DFT results

PET-MAD-S 1.6 (machine-learned potential) predicts that N₇Nb₆Ta (P6̄m2, #187) has a mean atomic volume of 11 Å^3/atom.

PBE+D3(BJ) predicts that InTe (P6̄m2, #187) (+1.5% biaxial strain in the (0001) plane) has a mean atomic volume of 35 Å^3/atom. In the lab, unstrained InTe (Fm-3m) shows a volume of 29.22 Å³/atom (diffraction).

PET-OMat-S (machine-learned potential) gives Ge3Si (P-3m1) a mean atomic volume of 23 Å^3/atom.

GGA-PBE predicts that BIn₃N₄ (Cm, #8) has a mean atomic volume of 14 Å^3/atom.

SevenNet-0+D3(BJ) (machine-learned potential) gives ordered Ba₀.₅Sr₀.₅F₂ (P4/mmm, #123) a mean atomic volume of 18 Å^3/atom.

GGA-PBE predicts that Pb4SnS5 (I4/mmm) (at 2 GPa) has a mean atomic volume of 26 Å^3/atom.

SevenNet-0 (machine-learned potential) gives AuLi₃O (Pm3̄m, #221) a mean atomic volume of 13 Å^3/atom.

GFN1-xTB (tight binding) gives S₈VW₃ (Pmm2, #25) (+0.8% uniaxial strain along [100]) a mean atomic volume of 17 Å^3/atom.

GGA-PBEsol predicts that CuO (Fm3̄m, #225) (at 4 GPa) has a mean atomic volume of 9 Å^3/atom. As measured, CuO (C2/c) at ambient pressure has a volume of 10.13 Å³/atom (diffraction).

GGA-PBEsol gives Hf₂O₈TaTi (P2, #3) a mean atomic volume of 13 Å^3/atom.

r²SCAN gives Cs₃Sb (Fm3̄m, #225) (at 2 GPa) a mean atomic volume of 43 Å^3/atom.

PET-MAD-S 1.6 (machine-learned potential) gives ordered InTe₀.₅Se₀.₂₅S₀.₂₅ (I4̄m2, #119) a mean atomic volume of 27 Å^3/atom.

PET-MAD-S 1.6 (machine-learned potential) predicts that CPbSc₃ (Pm3̄m, #221) (+0.75% biaxial strain in the (001) plane) has a mean atomic volume of 19 Å^3/atom.

GGA-PBE gives δ′-NNb (started as NiAs type) a mean atomic volume of 11 Å^3/atom. Measurements on it find a volume of 10.55 Å³/atom (diffraction).

r²SCAN gives CCrNbSi (R3m, #160) (at 6 GPa) (remark: doubtful) a mean atomic volume of 13 Å^3/atom.

SevenNet-l3i5 (machine-learned potential) predicts that B2 NiMn (Pm-3m) has a mean atomic volume of 12 Å^3/atom. Measurements on NiMn (Pm-3m) find a volume of 13.23 Å³/atom (diffraction).

PET-OMat-S+D3(BJ) (machine-learned potential) predicts that AlO₃Sc (Cm, #8) (-1.5% biaxial strain in the (100) plane) has a mean atomic volume of 11 Å^3/atom. Measurements on unstrained AlO3Sc (Pnma) find a volume of 9.30 Å³/atom (293 K, diffraction).

PBEsol+D3(BJ) gives InAl3O6 (R3) (-1% biaxial strain in the (0001) plane) a mean atomic volume of 9 Å^3/atom.

LDA predicts that alpha-Cl₂Mg (R3̄m, #166) has a mean atomic volume of 21 Å^3/atom. Measurements on it find a volume of 21.88 Å³/atom (diffraction).

PW91 predicts that AlN (F4̄3m, #216) has a mean atomic volume of 11 Å^3/atom. Experiment gives AlN (P63mc) a volume of 10.43 Å³/atom (diffraction).

EAM (force field) gives Co₂Cu₃ (R3̄m, #166) (+3% biaxial strain in the (0001) plane) a mean atomic volume of 12 Å^3/atom.

GGA-PBE predicts that BaFe₂O₆Pb (P4/mmm, #123) has a mean atomic volume of 12 Å^3/atom.

PET-OMat-S+D3(BJ) (machine-learned potential) gives Cl₃NbO (P4̄2₁m, #113) (+3.6% uniaxial strain along [100]) a mean atomic volume of 24 Å^3/atom. In experiments on unstrained Cl3NbO (P-421m), the volume is 23.43 Å³/atom (diffraction).

PET-MAD-S 1.6 (machine-learned potential) predicts that FeSi-type RuSi (+3% biaxial strain in the (001) plane) has a mean atomic volume of 13 Å^3/atom.